Simulation summary

A two-dimensional (2D) nanosheet of orthorhombic thallous iodide (4 layers) was studied in HSE06@PBE, where its computed band gap equals 2.65 eV. When bulk TlI (Cmcm) is measured, the band gap is 2.79 eV.
Within HSE06, InBAlAs₃(100) surface (space group Imm2) (9.6 Å film) is found to have a computed band gap of 0.00 eV.
The (110) surface of antifluorite Li2S (space group Fm-3m) (6.1 Å film) was studied in HSE06, where its computed band gap equals 4.15 eV.
Within HSE06@PBE, GeSi₂N₄(010) surface (space group P2₁/m) (7.4 Å film) is found to have a computed band gap of 2.34 eV.
In₂GaAl₃N₆ (space group P31m) was studied in GW (G0W0 from PBE), where its computed band gap equals 2.31 eV.
Within HSE06@PBE, monoclinic ZrO2 (space group P21/c) is found to have a computed band gap of 5.57 eV. When ZrO2 (P21/c) is measured, the band gap is 5.3 eV.
Within WC, MnFe₅(100) surface (space group C2/m) (3.4 Å film) is found to have a computed band gap of 0.00 eV.
Within HSE06@PBE, a sheet of W2Se3S (space group Cm) (1 layer) is found to have a computed band gap of 2.08 eV.